Computed values

Compound  Space group  System  Method  Theoretical Eg^dir [eV]  measured
In₄Al₂P₃As₃  P3m1, No. 156  constrained to the In₄Ga₂P₃As₃ lattice  optB88-vdW  0.444  -
Mg₅ZnSe₃Te₃  P3m1, No. 156  -1.5% biaxial strain parallel to (11-20)  TPSSh  2.505  -
ordered Ta₁.₅Nb₀.₅O₃  P-1, No. 2  ε = +2.4% along [100], all other strain components zero  DFT-PBEsol  0.533  -
corundum-type indium oxide  -  sheared by +6.75% between the [1-100] and [11-20] axes  BLYP  0.589  unstrained In2O3 (cubic bixbyite, Ia-3): band gap 2.7 eV (single crystal, photoemission)